DFT results

| Formula | Symmetry | System | Functional | Computed minimum vertical band gap [eV] | experiment |
|---|---|---|---|---|---|
| CuNa2AsS4 | I-42m | - | r²SCAN | 1.029 | - |
| GaAlAs2 | P3m1 | +1.5% biaxial strain in the (0001) plane, other dimensions held | r2SCAN+D3(BJ) | 1.059 | - |
| BaRbBO3 | C2/m | - | HSE | 4.955 | - |
| rhombohedral boron nitride | - | pressure: 1 GPa | HSE | 6.131 | BN (hexagonal (layered), P63/mmc): smallest direct gap 6.42 eV (film, 300 K, photocurrent excitation spectroscopy) |
| ZnSn2O3 | P2_1/m | - | DD-RSH-CAM | 3.275 | - |
| InLuK2O4 | P2/m | - | DD-RSH-CAM | 5.962 | - |
| AgBiSBr2 | Cmcm | - | r2SCANh | 1.300 | - |
| HfSn2GeN4 | Cm | uniaxial [010] strain of +3% | GGA-PBEsol | 1.611 | - |
| Ge2As2Te5 | P-3m1 | - | HISS | 0.690 | - |
| Al5As4Sb | I-4m2 | uniaxial [001] strain of -1% | DD-RSH-CAM | 1.903 | - |
| SrSn2Se3 | P-3m1 | on the lattice of CaSn2Se3 | HSE | 0.595 | - |
| BaSiN2 | I-42d | +1.6% biaxial strain parallel to (110) | r²SCAN | 2.984 | unstrained BaSiN2 (Cmce): band gap 4.1 eV (powder, diffuse reflectance) |